Calculated properties

According to MACE-MPA-0 (machine-learned potential), YSc<sub>3</sub>Al<sub>2</sub>N<sub>6</sub> in C2 (+1% biaxial strain in the (001) plane) has a strain energy of 3.130 meV/atom and an avg. in-plane stress (+ = tension) of 4.430 GPa.
At the PBEsol0 level, Zn2SSe in P63mc shows a theoretical direct band gap of 3.015 eV.
According to r2SCAN, HfWCN in R3m (at 15 GPa) has an average DOS within approximately ±0.2 eV of the Fermi level of 0.280 states/eV per atom and a mean Fermi speed of 6.953 10⁵ m/s.
At the PET-OMat-S (machine-learned potential) level, CoIn<sub>2</sub>TiO<sub>6</sub> in P-6m2 (remark: without LO-TO splitting) shows a highest optical phonon frequency at Γ of 669 1/cm.
At the PBEsol level, Zn3Se2Te in P-3m1 shows a frequency of the lowest Γ-point optical mode (negative values denote imaginary frequencies) of 36.54 1/cm.
At the PBE level, SnCO4 in I-4 shows a theoretical direct band gap of 3.226 eV.
At the PBE level, Ti<sub>3</sub>VO<sub>8</sub> in P-4m2 (+3% uniaxial strain along [001]) (remark: doubtful: the average over energy may be far from the value at the Fermi level itself, and can even change the other way) shows an average DOS within approximately ±0.4 eV of the Fermi level of 0.239 states/eV per atom and a degree of spin polarisation around E<sub>F</sub> of 90.42 %.
At the SevenNet-l3i5 (machine-learned potential) level, MoFe2Al in I4/mmm (remark: doubtful) shows an average volume per atom of 13 Å³/atom.
According to PBE, LuCoIn<sub>4</sub> in P2/m has an average volume per atom of 23 Å³/atom.
At the rVV10 level, AlCu in R-3m (+2.4% uniaxial strain along [0001]) shows an average volume per atom of 14 Å³/atom. When unstrained AlCu (C2/m) is measured, the volume is 14.03 Å³/atom (diffraction).
At the PBE level, SnZnO<sub>2</sub> in P3m1 shows a heat of formation of -1.1 eV/atom.
At the PBE+D3(BJ) level, Mo<sub>4</sub>S<sub>5</sub>Se<sub>3</sub> in P3m1 shows an average electron effective mass of 0.65 m_0.
At the PBEsol level, PdPb<sub>4</sub> in Ccce (+0.5% uniaxial strain along [010]) shows a longitudinal stress in uniaxial tension (+) or compression (−) of 0.202 GPa.
According to vdW-DF-cx, SbVS<sub>4</sub> in P3m1 (-2% biaxial strain in the (0001) plane) has a magnetization M of 0.2 μB per atom.
At the revPBE level, WMo2 in Fmmm shows an average DOS within approximately ±0.2 eV of the Fermi level of 0.582 states/eV per atom and a mean Fermi speed of 7.022 10⁵ m/s.
At the GFN1-xTB (tight binding) level, Ti<sub>2</sub>CN in P4/mmm (+3% biaxial strain in the (001) plane) shows a strain energy of 22.99 meV/atom and an avg. in-plane stress (+ = tension) of 11.89 GPa.